Computed values

Task: estimate the PBE+D3(BJ) result for BiSbSeTe₂ (R3m) (remark: without LO-TO splitting).
Answer: highest zone-center phonon frequency 170 cm⁻¹

Task: estimate the PBE+D4 result for a 2D form of CuTe₂Cl (P2₁/c) (1 monolayer).
Answer: computed band gap 0.86 eV
Measurements on bulk CuTe2Cl (P21/c) find an optical gap of 1.2 eV (single crystal, 298 K, spectral reflectance).

Task: estimate the rev-vdW-DF2 result for a 2D form of MoZrSe₂Te₂ (Pm) (2-layer) (remark: doubtful).
Answer: cleavage energy 0.39 J/m²

Q: What does PET-OMAD-S (machine-learned potential) give for Hg₃Cd₂MgS₆ (Cm)?
A: The volume is 24.6 Å³ per atom.

Task: estimate the GGA-PBE result for Si₃Ge (P-4m2).
Answer: energy of mixing from Ge and Si in the Fd-3m structure 14.10 meV/atom

Q: What does PBEsol+D3(BJ) give for chalcopyrite silver gallium selenide (remark: doubtful: the gap is so narrow that the bands may be crossed or inverted)?
A: The computed band gap is 0.12 eV.
When it is measured, the band gap is 1.83 eV (chalcopyrite, 300 K).

Task: estimate the r²SCAN result for Th₃Si₂ (P4/mbm).
Answer: lattice constant a 7.855 Å, lattice constant c 4.169 Å, density 9.713 g/cm³, mean distance to the nearest neighbour 2.874 Å and shortest distance between two atoms 2.498 Å
In the lab, it shows a = 7.835, c = 4.154 Å (diffraction) and a density of 9.75 g/cm³ (theoretical density).

Task: estimate the PBE+D3(BJ) result for AlInO₃ (R3m).
Answer: computed band gap 2.06 eV

Task: estimate the PW91 result for NbTaP₄ (0 1 0) (Cm) (4.9 Å thick film).
Answer: work function 4.17 eV

Task: estimate the PBE+D3(BJ) result for a neutral Te-on-Ga antisite (site 2 of 4) in Ga4TeSe2S (P3m1) (32-atom cell).
Answer: mean outward shift of the defect site's first shell of neighbours 0.267 Å and largest shift of a host atom 0.969 Å

Q: What does LAK give for the (110) surface of zinc-blende GaAs (F-43m) (6.0 Å film)?
A: The electron affinity is 4.62 eV.
Experimentally, it has an electron affinity of 4.07 eV (single crystal, (110) face, photoelectric threshold minus gap).

Task: estimate the SevenNet-l3i5+D3(BJ) (machine-learned potential) result for BiSb₃SeSTe₄ (Cm).
Answer: bulk modulus 37 GPa

Q: What does GGA-PBEsol give for trigonal NaK₃Se₂O₈?
A: The mean electron effective mass is 0.55 electron masses.

Task: estimate the LDA result for Sb_Ge in zinc germanium nitride (R3m) (1 out of 7).
Answer: computed widest gap near the Fermi level 0.850 eV and computed gap between filled and empty levels 0.000 eV
In the lab, undoped ZnGeN2 (beta-NaFeO2-type orthorhombic, Pna21) shows a band gap of 3.4 eV (powder, UV-vis diffuse reflectance).

Q: What does LDA give for zincblende cadmium telluride?
A: The highest zone-centre vibration of the computed cell is 155.4 cm⁻¹.

Task: estimate the GGA-PBE result for F_N in Ti₄C₃N (Pm-3m) (1 out of 4).
Answer: lattice constant a 4.328 Å, mean distance from the doped site to its 6 nearest neighbours 2.317 Å and change in volume per atom 1.346 %

Task: estimate the GGA-PBEsol result for Nb substituting for Mo in MoFe2B4 (Immm) (1 in 5).
Answer: substitution energy -0.79 eV

Task: estimate the LDA result for Mo₂WC₃ (11-20) (P-6m2) (5.8 Å thick film).
Answer: work function 4.69 eV

Task: estimate the GGA-PBEsol result for zinc metasilicate (C2/m).
Answer: volume 9.5 Å³ per atom
As measured, ZnSiO3 (C2/c) has a volume of 11.05 Å³/atom (diffraction).

Task: estimate the LDA result for a 2D form of MoW₂S₄Se₂ (remark: doubtful).
Answer: electron affinity 4.31 eV

Q: What does PBE0 give for sinoite (disilicon dinitride oxide)?
A: The computed band gap is 7.29 eV.

Q: What does HSE06@PBE give for Ca₂SbBr (11-20) (P-6m2) (10.6 Å thick film)?
A: The electron affinity is 2.68 eV.

Task: estimate the GGA-PBE result for the (11-20) surface of SrGeMoO6 (P312) (5.2 Å film).
Answer: ionization potential 7.46 eV

Q: What does GGA-PBE give for CuNi (11-20) (P-6m2) (7.4 Å thick film) (remark: doubtful: it includes the strain energy of another functional's geometry)?
A: The surface energy is 1.93 J/m².

Q: What does LDA give for a sheet of HfSSe (P3m1) (1 layer) (remark: doubtful)?
A: The electron affinity is 5.26 eV.

Q: What does GGA-PBEsol give for Ag_Al (q = 0) (next to 3 Ag and 9 Al) in Al₆Ag (C2/m) (supercell of 28 atoms)?
A: The density of states within about 0.4 eV of the Fermi level is 0.410 states/eV per atom.

Q: What does GGA-PBE give for Ga substituting for Cd in CdZn2O3 (P3m1) (1 in 4)?
A: The lattice constant a is 3.356 Å, the lattice constant c is 8.266 Å, the mean distance from the doped site to its 4 nearest neighbours is 1.897 Å and the change in volume per atom is -2.190 %.

Task: estimate the GGA-PBE result for a sheet of MnCl3 (P3212) (1 layer) (remark: not the ground state).
Answer: ionization potential 6.67 eV

Q: What does PBEsol+D3(BJ) give for Ti2O3 (R-3c)?
A: The volume is 10.0 Å³ per atom.
Measurements on Ti2O3 (R-3c) find a volume of 10.44 Å³/atom (diffraction).

Task: estimate the LDA result for In₄AsP₃ (P-43m).
Answer: formation energy -0.21 eV per atom

Q: What does r²SCAN+rVV10 give for selenium disulfide (C2)?
A: The volume is 25.4 Å³ per atom.

Task: estimate the GGA-PBE result for the (110) surface of Pb2SeS (P4/mmm) (6.1 Å film).
Answer: surface energy 0.11 J/m²